Simulation summary

| compound | symmetry | case | functional | remark | result | experiment |
|---|---|---|---|---|---|---|
| Ir<sub>2</sub>Nb | I4/mmm, tetragonal | - | HSE06 | doubtful: it relaxed to a cell whose proportions differ from the given one's by over 8% | DOS near E<sub>F</sub> (about ±0.2 eV) 1.028 states/eV per atom; avg. Fermi velocity v<sub>F</sub> 2.885 10⁵ m/s; elastic stiffness constant C<sub>11</sub> 49.81 GPa; elastic stiffness constant C<sub>12</sub> 573.5 GPa; elastic stiffness constant C<sub>13</sub> 243.7 GPa; elastic stiffness constant C<sub>33</sub> 206.7 GPa | - |
| MoNb3C2N2 | P3m1 | - | WC | - | DOS near E<sub>F</sub> (about ±0.2 eV) 0.310 states/eV per atom | - |
| MoNbPdTa | F-43m, cubic | - | mBEEF | - | DOS near E<sub>F</sub> (about ±0.2 eV) 1.076 states/eV per atom; avg. Fermi velocity v<sub>F</sub> 3.589 10⁵ m/s | - |
| BHf<sub>2</sub> | R-3m, rhombohedral | - | r2SCAN+rVV10+SOC | - | DOS near E<sub>F</sub> (about ±0.2 eV) 0.504 states/eV per atom | - |
| Ba<sub>2</sub>CoCu<sub>2</sub>O<sub>2</sub>S<sub>2</sub> | I4/mmm, tetragonal | - | PBEsol+SOC | - | DOS near E<sub>F</sub> (about ±0.2 eV) 0.375 states/eV per atom; max. atomic spin moment m<sub>s</sub> 1.816 Bohr magnetons; magnitude of the largest atomic orbital magnetic moment 0.082 Bohr magnetons | ordered moment = 4.45 μB (for Co, powder neutron diffraction) |
| ordered Ta<sub>0.5</sub>Nb<sub>1.5</sub>Se | P4mm, tetragonal | (001) plane strained biaxially by +3% | LDA | - | DOS near E<sub>F</sub> (about ±0.2 eV) 0.516 states/eV per atom; elastic strain energy 34.89 meV/atom; mean in-plane normal stress in the tension-positive convention 9.809 GPa | - |
| GeLa<sub>2</sub>Ru | Amm2, orthorhombic | - | HSE06 | - | DOS near E<sub>F</sub> (about ±0.2 eV) 0.311 states/eV per atom; avg. Fermi velocity v<sub>F</sub> 4.493 10⁵ m/s; Voigt–Reuss–Hill shear modulus 23.01 GPa; Hill Young's modulus E<sub>H</sub> 61.66 GPa; polycrystalline Poisson's ratio ν (Hill average) 0.340; longitudinal wave speed c<sub>L</sub> in a polycrystal 3.586 km s⁻¹ | - |
| CoSi<sub>2</sub>Zr<sub>2</sub> | C2/m, monoclinic | +1.6% strain applied along the [010] axis | HSE06 | - | DOS near E<sub>F</sub> (about ±0.2 eV) 0.446 states/eV per atom; elastic strain energy 2.522 meV/atom; uniaxial normal stress (compression negative) 3.391 GPa | - |
| Cu<sub>2</sub>FePd<sub>3</sub> | P4/mmm, tetragonal | - | HSEsol | - | DOS near E<sub>F</sub> (about ±0.2 eV) 0.206 states/eV per atom; spin polarization around the Fermi energy -15.26 %; max. atomic spin moment m<sub>s</sub> 3.738 Bohr magnetons | - |
| AgCa<sub>2</sub>Sn | Fm-3m, cubic | - | OFR2 | - | DOS near E<sub>F</sub> (about ±0.2 eV) 0.415 states/eV per atom; avg. Fermi velocity v<sub>F</sub> 5.769 10⁵ m/s | - |
| Ti2ZnN | P63/mmc | -1% biaxial strain in the (0001) plane | AM05 | - | DOS near E<sub>F</sub> (about ±0.2 eV) 0.581 states/eV per atom; elastic strain energy 2.628 meV/atom; mean in-plane normal stress in the tension-positive convention -3.038 GPa | - |
| TaNb2MoP4 | P3m1 | on the lattice of TaW2MoP4 | mBEEF | - | DOS near E<sub>F</sub> (about ±0.2 eV) 0.291 states/eV per atom | - |
| AlV<sub>6</sub>Zn | Pm-3, cubic | - | r2SCAN | - | DOS near E<sub>F</sub> (about ±0.2 eV) 1.737 states/eV per atom | - |
| AlRuSc<sub>2</sub> | Fm-3m, cubic | - | LDA | - | DOS near E<sub>F</sub> (about ±0.2 eV) 0.537 states/eV per atom; avg. Fermi velocity v<sub>F</sub> 4.759 10⁵ m/s | - |
| NbO<sub>4</sub>Sr<sub>2</sub> | I4/mmm, tetragonal | same cell size and shape as Ba<sub>2</sub>NbO<sub>4</sub> | r2SCAN | - | DOS near E<sub>F</sub> (about ±0.2 eV) 0.480 states/eV per atom | - |
| MoPdZr<sub>4</sub> | P4/mmm, tetragonal | - | HSE06 | - | DOS near E<sub>F</sub> (about ±0.2 eV) 0.994 states/eV per atom | - |
| WVN | C2/m | - | PBEsol | - | DOS near E<sub>F</sub> (about ±0.2 eV) 0.588 states/eV per atom; Voigt–Reuss–Hill shear modulus 103.0 GPa; Hill Young's modulus E<sub>H</sub> 278.8 GPa; direction-averaged ω<sub>p</sub> 3.654 eV; ⟨ρλ⟩ (orientational average) 11.97 10⁻¹⁶ Ω m²; polycrystalline Poisson's ratio ν (Hill average) 0.353 | - |
| N<sub>2</sub>SrTa | R-3m, rhombohedral | - | PBEsol | - | DOS near E<sub>F</sub> (about ±0.2 eV) 0.336 states/eV per atom; avg. Fermi velocity v<sub>F</sub> 5.874 10⁵ m/s | - |
| SSb<sub>3</sub>Sc<sub>4</sub> | Cmmm, orthorhombic | - | LDA | - | DOS near E<sub>F</sub> (about ±0.2 eV) 0.338 states/eV per atom | - |
| InRu<sub>2</sub>Y<sub>3</sub> | P4/mmm, tetragonal | - | WC | - | DOS near E<sub>F</sub> (about ±0.2 eV) 0.537 states/eV per atom | - |
| GaIn<sub>3</sub>S<sub>4</sub>Te<sub>2</sub> | Cm, monoclinic | - | LDA | - | DOS near E<sub>F</sub> (about ±0.2 eV) 0.097 states/eV per atom | - |
| FeMnZn<sub>4</sub> | P4/mmm, tetragonal | - | r2SCAN | - | DOS near E<sub>F</sub> (about ±0.2 eV) 0.453 states/eV per atom; spin polarization around the Fermi energy -45.58 %; max. atomic spin moment m<sub>s</sub> 3.890 Bohr magnetons | - |
| Nb<sub>3</sub>W<sub>5</sub> | P4/mmm, tetragonal | - | PBEsol | - | DOS near E<sub>F</sub> (about ±0.2 eV) 0.485 states/eV per atom | - |
| LiSnY<sub>2</sub> | P4/mmm, tetragonal | - | r2SCAN | - | DOS near E<sub>F</sub> (about ±0.2 eV) 0.760 states/eV per atom; avg. Fermi velocity v<sub>F</sub> 3.337 10⁵ m/s; direction-averaged ω<sub>p</sub> 3.332 eV; unscreened plasma energy in the basal plane 3.460 eV; ħω_p,c 3.059 eV; ⟨ρλ⟩ (orientational average) 17.46 10⁻¹⁶ Ω m² | - |